hexagonal PrCo₃Cu₂ in P6/mmm by r2SCAN => modulus of elasticity in shear 50 GPa, E 130 GPa
Ba<sub>2</sub>Mn<sub>2</sub>ZnAs<sub>2</sub>Te<sub>2</sub> in No. 115 by r2SCAN+rVV10 => bulk modulus 48 GPa
PdScTe<sub>3</sub> in No. 163 by r2SCAN+rVV10 => magnetic moment per atom 0.00 μB per atom
cupric oxide in No. 9 by r2SCAN+U => V/N 10.0 Å3/atom; vs observed: volume = 10.16 Å³/atom (diffraction)
Sc<sub>3</sub>MoN<sub>5</sub> in No. 2 by r2SCAN => formation energy -1.45 eV per atom
Fe4GeSi3 in R3 by r2SCAN => calculated band gap 0.00 eV
Sr<sub>5</sub>Ga<sub>3</sub>TiTa<sub>3</sub>O<sub>18</sub> in No. 143 by r2SCAN => calculated smallest direct gap 2.14 eV
iron(III) fluoride in No. 212 by r2SCAN+U => magnetic moment per atom 0.00 μB per atom
molybdenum trioxide in No. 197 by r2SCAN+U => calculated smallest direct gap 1.99 eV; vs observed: MoO3 (orthorhombic alpha-MoO3, Pnma): smallest direct gap = 3.2 eV (nanostructure, diffuse reflectance spectroscopy)
osmium diselenide(1 1 1) surface in No. 205 by r2SCAN+rVV10 => work function φ 5.41 eV
La<sub>4</sub>MgMo<sub>2</sub>O<sub>12</sub> in No. 2 by r2SCAN+U => modulus of elasticity in shear 53 GPa, E 137 GPa
Fe<sub>3</sub>VSeS<sub>3</sub> in No. 9 by r2SCAN+D4 => crystal density 5.29 g/cc, decomposition energy (negative if stable) 75 meV per atom
FeNi<sub>2</sub>Bi in No. 38 by r2SCAN+rVV10 => formation energy -0.03 eV per atom
Pt<sub>2</sub>NiGa in No. 139 by r2SCAN (remark: the magnetic order is undecided) => magnetic moment per atom 0.00 μB per atom
Sr<sub>4</sub>SnO<sub>5</sub> in No. 1 by r2SCAN => calculated smallest direct gap 3.16 eV
BaCrNb<sub>4</sub>O<sub>8</sub> in No. 83 by r2SCAN => crystal density 6.55 g/cc, decomposition energy (negative if stable) 33 meV per atom, atomisation energy per atom 6.50 eV per atom, density of states at the Fermi level 0.10 per eV per atom